| crystal | symmetry | case | functional | remark | result | measured |
|---|---|---|---|---|---|---|
| C6H5NO3 | P2_1/m, #11 | at 1 GPa | TPSS | - | hole mass (harmonic mean over directions) 2.571 m_e | - |
| Cd5MgSe6 | C222, #21 | - | LDA | - | theoretical smallest direct gap 0.601 eV | - |
| Nb2TaVGe2 | Immm | - | HSE06 | - | theoretical band gap 0.00 eV | - |
| CoPtZrHf | F-43m, #216 | - | MS0 | - | formation energy -0.80 eV per atom | - |
| C4H4O2 | P-1, #2 | at 4 GPa | r2SCAN+D3(BJ) | - | volume 8.1 Å³ per atom | C4H4O2 (P-1) at ambient pressure: volume 10.66 Å³/atom (190 K, diffraction) |
| delafossite CuYO2 | R-3m, #166 | +1% biaxial strain in the (0001) plane | OFR2 | doubtful | hole mass (harmonic mean over directions) 2.389 m_e | - |
| Ge5Se2I6 | C2/m, #12 | - | HSE06 | - | theoretical band gap 1.56 eV | - |
| NiRb2F4 | I4/mmm, #139 | spins up-up-down | EV93 | - | largest spin moment on one atom 1.738 μB | - |